Computed values

formula  symmetry  system  theory  remark  result  experimental value
tetragonal ordered Ge0.5Si0.5C  #115  -  PBEsol  -  cell volume per atom 11.1 Å3/atom  -
tetragonal ordered MgS0.5Te0.5  #115  -  PBEsol  -  ρ 3.150 g cm⁻³; mean nearest-neighbour distance 2.557 Å; a 4.294 Å; c-axis lattice parameter 5.954 Å; mean bond length between the Mg site and its 4 nearest neighbours 2.619 Å  -
tetragonal ordered CdS0.5Te0.5  #115  +1.5% biaxial (001) strain at constant perpendicular cell length  PBE+D3(BJ)  -  calculated Eg (direct) 0.496 eV  -
α-quartz SiO2  #152  biaxial ε∥ = -0.5%, (0001) plane  PBEsol  -  softest optical mode frequency at q = 0 (negative if unstable) 125.8 1/cm; lattice thermal conductivity at 300 K, averaged over x, y and z 5.449 W/(m K); phonon thermal conductivity perpendicular to the c-axis at 300 K 4.239 W/(m K); c-axis phonon thermal conductivity κph at T = 300 K 7.869 W/(m K); lattice thermal conductivity (κxx + κyy + κzz)/3 at 300 K with one isotope per element 5.460 W/(m K)  unstrained SiO2 (low quartz, P3121): thermal conductivity = 10 W/(m K) (single crystal, along c, 298 K); unstrained SiO2 (low-quartz, P3121): thermal conductivity = 7.6 W/(m K) (298 K, average over crystal directions); unstrained SiO2 (α-quartz, P3121): thermal conductivity = 6.8 W/(m K) (single crystal, in the basal plane, 273 K)
cubic ordered Li2Se0.75S0.25  #221  -  r2SCAN  -  ΔEf -1.44 eV atom⁻¹  -
GaAs  -  -  GW (G0W0@PBEsol)  -  calculated energy band gap 1.28 eV  band gap = 1.42 eV (sphalerite, 298 K)
tetragonal Cu2CaSi2  #139  -  PET-MAD-S 1.6 (machine-learned potential)  -  cell volume per atom 16.0 Å3/atom  volume = 16.32 Å³/atom (diffraction)
NiCuAl  P3m1  -  PBEsol  -  softest optical mode frequency at q = 0 (negative if unstable) 111.7 1/cm; phonon contribution to the basal-plane electrical resistivity at 300 K 8.865 μΩ-cm; ρph(300 K) along c 6.215 μΩ-cm; electron-phonon coupling strength λ 0.218; average distance an electron travels between collisions at 300 K 11.85 nm  -
zincblende BP  #216  P = 20 GPa  HSE06@PBE  -  calculated Eg (direct) 4.510 eV  BP (F-43m): smallest direct gap = 4.25 eV (film, photo- and electroreflectance)
GaBP2  P3m1  at 3 GPa  PET-MAD-S 1.6 (machine-learned potential)  -  lattice thermal conductivity at 300 K, averaged over x, y and z 72.67 W/(m K); phonon thermal conductivity perpendicular to the c-axis at 300 K 75.83 W/(m K); c-axis phonon thermal conductivity κph at T = 300 K 66.35 W/(m K); lattice thermal conductivity (κxx + κyy + κzz)/3 at 300 K with one isotope per element 78.52 W/(m K)  -
antiperovskite La3AlN  Pm-3m  -  PET-OMAD-S (machine-learned potential)  -  bulk modulus B 65 GPa  -
hcp Y  P63/mmc  -  PBE  without LO-TO splitting  highest Γ-point phonon frequency 152 1/cm  -
tetragonal PtRhMo2  #99  -  PBE  -  N(E) within ~0.2 eV of EF 0.681 states/eV per atom; mean magnitude of the group velocity on the Fermi surface 4.657 10⁵ m/s  -
trigonal AlBNP  #156  [1-100] axis strained uniaxially by -1%  PBEsol  -  a 3.133 Å; c-axis lattice parameter 5.312 Å; ρ 3.025 g cm⁻³; mean nearest-neighbour distance 1.761 Å; shortest B nearest-neighbour distance 1.593 Å; longest B–neighbour distance in the first coordination sphere 1.593 Å  -
rhombohedral AlInO3  #160  -  PBEsol  -  isotropic shear modulus μ (Hill approximation) 88.54 GPa; isotropic Young's modulus in the Voigt–Reuss–Hill (VRH) scheme 231.1 GPa; single-crystal elastic constant C11 304.6 GPa; single-crystal elastic constant C12 158.5 GPa; single-crystal elastic constant C13 131.6 GPa  -
rhombohedral ordered Li2Se0.5S0.5  #166  (1+1) SL  PBE  -  θD from the mean sound velocity 457.4 K  -
rocksalt SrTe  -  biaxial ε∥ = +2.4%, (110) plane  PBE  -  cell volume per atom 39.2 Å3/atom  -
tetragonal Al5Pt  #123  -  vdW-DF-C09  -  N(E) within ~0.2 eV of EF 0.391 states/eV per atom  -
antifluorite Li2Te  #225  -  HSE06@PBE  -  calculated Eg (direct) 4.040 eV  -
hexagonal Nb2ZrHfN4  #187  -  PET-MAD-S 1.6 (machine-learned potential)  -  cell volume per atom 11.2 Å3/atom  -
tetragonal AlB2N2P  #119  -  PBEsol  -  calculated energy band gap 0.84 eV  -
tetragonal Ru3TaTi2  #123  -  PBEsol  -  cell volume per atom 14.6 Å3/atom  -
Ag  Fm-3m  +1.5% biaxial strain in the (001) plane  PBEsol  -  N(E) within ~0.2 eV of EF 0.265 states/eV per atom; mean magnitude of the group velocity on the Fermi surface 14.15 10⁵ m/s; unscreened plasma energy averaged over polarisation directions 9.156 eV; in-plane Drude plasma frequency 9.161 eV; ħω_p,c 9.148 eV; ρ × λ (directional average) 8.399 10⁻¹⁶ Ω m²  unstrained Ag (Fm-3m): plasma energy = 8.81 eV, plasma energy = 9.17 eV (Drude fit to measured dielectric function), plasma energy = 9 eV (approximate, Drude plasma energy)
hcp Hf  #194  P = 4.5 GPa  PBEsol  without LO-TO splitting  highest Γ-point phonon frequency 119 1/cm  -